{"compound": "In7Pb2 intermetallic", "space_group": "P-31m, trigonal", "method": "MS-PBEl", "volume [Å³/atom]": 27}
{"compound": "Sc2CrS4 (scandium chromium sulfide)", "space_group": "C2/m, monoclinic", "method": "PBEsol", "bulk modulus [GPa]": 55}
{"compound": "MgZn7O8 (magnesium zinc oxide)", "space_group": "P3m1, trigonal", "system": "(0001) plane strained biaxially by -3%", "method": "PBEsol", "volume [Å³/atom]": 11}
{"compound": "NaLiTeO4", "space_group": "I-4, tetragonal", "system": "+0.8% [110] uniaxial strain", "method": "mTASK", "calculated smallest direct gap [eV]": 5.427}
{"compound": "KNa2Au3SbP", "space_group": "R3m, rhombohedral", "system": "(0001) plane strained biaxially by +1.6%", "method": "r2SCAN", "energy relative to the unstrained cell [meV/atom]": 1.936, "mean in-plane stress, positive in tension [GPa]": 0.745}
{"compound": "MoPt2", "space_group": "I4/mmm", "system": "on the lattice of TaPt2", "method": "MACE-MPA-0 (machine-learned potential)", "remark": "without LO-TO splitting", "highest zone-center phonon frequency [cm-1]": 129}
{"compound": "CoSc3N (cobalt scandium nitride)", "space_group": "Pm-3m, cubic", "method": "HSE06", "bulk modulus [GPa]": 113}
{"compound": "TiPt2S2Se4", "space_group": "Cm, monoclinic", "method": "HSE06+D3(BJ)", "calculated smallest direct gap [eV]": 1.122}
{"compound": "Mo6RhNi intermetallic", "space_group": "Pm-3, cubic", "method": "MACE-MPA-0 (machine-learned potential)", "bulk modulus [GPa]": 279}
{"compound": "Sc2AlGa intermetallic", "space_group": "Amm2, orthorhombic", "method": "r2SCAN+D3(BJ)-ATM", "density of states within about 0.4 eV of the Fermi level [states/eV per atom]": 0.829}
{"compound": "Pt2B (platinum boride)", "space_group": "P4/mmm, tetragonal", "method": "MS-B86bl", "density of states within about 0.4 eV of the Fermi level [states/eV per atom]": 0.269}
{"compound": "Cs4Ag2PAs", "space_group": "Amm2, orthorhombic", "method": "PBEsol", "remark": "doubtful", "mean electronic relative permittivity": 7.295, "long-wavelength refractive index (mean over directions)": 2.701}
{"compound": "Hf3TiSn8", "space_group": "P422", "method": "r2SCAN", "density [g/cm³]": 8.412, "mean distance to the nearest neighbour [Å]": 2.936, "lattice constant a [Å]": 7.100, "lattice constant c [Å]": 6.003, "mean distance from Hf to its 10 nearest neighbours [Å]": 2.988, "mean distance from Ti to its 10 nearest neighbours [Å]": 2.937}
{"compound": "TaZrMn4 intermetallic", "space_group": "F-43m, cubic", "method": "AM05", "net magnetic moment [μB/atom]": 0.5}
{"compound": "AgTlSe2 (silver thallium selenide)", "space_group": "R-3m, rhombohedral", "system": "(11-20) plane strained biaxially by +1.2%", "method": "HSE06", "density of states within about 0.2 eV of the Fermi level [states/eV per atom]": 0.409, "mean Fermi velocity [10⁵ m/s]": 4.911, "energy relative to the unstrained cell [meV/atom]": 1.360, "mean in-plane stress, positive in tension [GPa]": 0.828}
{"compound": "Sr2AuZn intermetallic", "space_group": "R3m, rhombohedral", "method": "HSEsol", "density of states within about 0.2 eV of the Fermi level [states/eV per atom]": 0.610, "mean Fermi velocity [10⁵ m/s]": 5.780}
{"compound": "HgAlSBr", "space_group": "P3m1, trigonal", "method": "r2SCAN+D3(BJ)", "mean electron effective mass [m_e]": 0.33}
{"compound": "CaPbO2S", "space_group": "P4mm, tetragonal", "system": "with the lattice vectors of CaSnO2S", "method": "LDA", "remark": "doubtful: the gap is so narrow that the bands may be crossed or inverted", "calculated band gap [eV]": 0.1}
{"compound": "Al4CO4", "space_group": "Cmc21", "system": "+0.75% uniaxial strain along [001]", "method": "CHGNet 0.3.0 (machine-learned potential)", "volume [Å³/atom]": 13, "experimental value": "unstrained Al4CO4 (Cmc21): volume = 12.46 Å³/atom (diffraction)"}
{"compound": "Sc2Te3 (scandium telluride)", "space_group": "R-3c, rhombohedral", "method": "HSE06", "mean electron effective mass [m_e]": 0.62}
{"compound": "ZnGa2SiN4", "space_group": "Pmm2", "method": "optPBE-vdW", "formation energy [eV/atom]": -0.6}
{"compound": "Hf2ZrS3Se3", "space_group": "P3m1, trigonal", "system": "at 0.5 GPa", "method": "HSE06+D3", "volume [Å³/atom]": 24}
{"compound": "Ca2Ga2O5", "space_group": "Ima2", "method": "TM", "remark": "doubtful: the cell isn't fully relaxed", "calculated band gap [eV]": 2.3}
{"compound": "Hf2S (hafnium sulfide)", "space_group": "P63/mmc, hexagonal", "system": "(10-10) plane strained biaxially by +1.2%", "method": "MACE-MPA-0 (machine-learned potential)", "remark": "without LO-TO splitting", "highest zone-center phonon frequency [cm-1]": 269}
{"compound": "InAl3PSb3", "space_group": "R3m, rhombohedral", "method": "HSE06", "mean electron effective mass [m_e]": 0.19}
{"compound": "KAuGe2", "space_group": "P4/mmm", "method": "GW (G₀W₀@HSE06)", "calculated band gap [eV]": 1.5}
{"compound": "Mg3PtAu2 intermetallic", "space_group": "P4/mmm, tetragonal", "method": "r2SCAN", "resistivity times mean free path, ρλ (along c) [10⁻¹⁶ Ω m²]": 12.27}
{"compound": "TiV2Ir intermetallic", "space_group": "F-43m, cubic", "method": "rSCAN", "density of states within about 0.2 eV of the Fermi level [states/eV per atom]": 0.748, "mean Fermi velocity [10⁵ m/s]": 3.701}
{"compound": "Zr2Pt2GeC", "space_group": "R3m, rhombohedral", "method": "r2SCAN", "volume [Å³/atom]": 18}
{"compound": "Zr2Mo3Cr intermetallic", "space_group": "R-3m, rhombohedral", "method": "r2SCAN", "volume [Å³/atom]": 17}
{"compound": "MgZn2O3 (magnesium zinc oxide)", "space_group": "Imm2, orthorhombic", "method": "HSE06", "calculated band gap [eV]": 3.1, "experimental value": "MgZn2O3 (alloy, P63mc): band gap = 3.99 eV (film, optical transmission)"}
{"compound": "YScIrNi", "space_group": "F-43m", "method": "SevenNet-l3i5 (machine-learned potential)", "shear modulus (Hill average) [GPa]": 30.73, "Young's modulus (Hill average) [GPa]": 85.43, "elastic constant C11 [GPa]": 171.9, "elastic constant C12 [GPa]": 108.4, "elastic constant C44 [GPa]": 30.07, "Poisson's ratio (Hill average)": 0.390}